Calculations on rhombohedral Ti5CN4 in R-3m with r2SCAN yield a shear modulus of 205 GPa and a Young's modulus of 497 GPa. In the lab, Ti5CN4 (alloy, Fm-3m) shows a Young's modulus of 451 GPa (298 K, sound velocity).
With r2SCAN+rVV10, we obtain for triclinic Au2ThF8 in P-1 a shear modulus of 18 GPa and a Young's modulus of 46 GPa.
Calculations on SrCrO4 in I41/a with r2SCAN yield a volume of 13.8 Å³/atom. In experiments on SrCrO4 (P21/c), the volume is 14.26 Å³/atom (diffraction).
Calculations on rhombohedral CaZnTeS in R3m with Boltzmann equation in r2SCAN yield a share of the lattice thermal conductivity that is tunnelling between modes at 300 K by the Boltzmann equation in r2SCAN of 1.93 %, a ratio of the best direction's lattice thermal conductivity to the worst's at 300 K by the Boltzmann equation in r2SCAN of 2.67, a lattice thermal conductivity in its worst direction at 300 K by the Boltzmann equation in r2SCAN of 1.87 W/(m K), a mean width of the phonons, as a share of their frequency, at 300 K by the Boltzmann equation in r2SCAN of 2.20 % and a mean lattice thermal conductivity in r2SCAN at 300 K of 3.96 W/(m K).